Calculated properties

* tetragonal NaNbO<sub>2</sub>S [P4/mmm]: PET-OMat-S (machine-learned potential) incompressibility 129 GPa
* orthorhombic BaSrZr<sub>2</sub>O<sub>6</sub> (barium strontium zirconium oxide) [Amm2]: rigid-ion Morse (force field) (remark: doubtful) incompressibility 181 GPa
* rhombohedral ZnGeN<sub>2</sub> (zinc germanium nitride) [R3m]: GGA-PBE incompressibility 145 GPa
* monoclinic Ag-Cu-Au-Sn compound Ag<sub>3</sub>CuAu<sub>2</sub>Sn<sub>2</sub> [Pm]: PET-OMat-S (machine-learned potential) incompressibility 75 GPa
* rhombohedral LiPt<sub>2</sub>S<sub>3</sub> (lithium platinum sulfide) [R-3m]: GGA-PBEsol incompressibility 50 GPa
* MgScSe2I [I-4m2]: PET-OMAD-S (machine-learned potential) incompressibility 42 GPa
* InN (indium nitride): GFN1-xTB (tight binding) incompressibility 77 GPa; vs measured: bulk modulus 125 GPa (wurtzite, X-ray diffraction)
* CsCdI3 [Pm-3m]: BLYP incompressibility 15 GPa
* orthorhombic Pd-In-Al compound Pd<sub>2</sub>In<sub>3</sub>Al [Cmmm]: PET-OMat-S (machine-learned potential) incompressibility 74 GPa
* CoAg2Al5 [P-3m1]: EAM (force field) (remark: doubtful: it relaxed to a cell whose proportions differ from the given one's by over 8%) incompressibility 99 GPa
* monoclinic Se<sub>5</sub>Te<sub>3</sub>W<sub>4</sub> [Cm]: PET-OMAD-S+D3(BJ) (machine-learned potential) incompressibility 70 GPa
* h-scandium nitride, started as wurtzite: MACE-MPA-0 (machine-learned potential) incompressibility 168 GPa; vs measured: ScN (Fm-3m): bulk modulus 221 GPa (powder, synchrotron XRD in a diamond anvil cell to 53.9 GPa)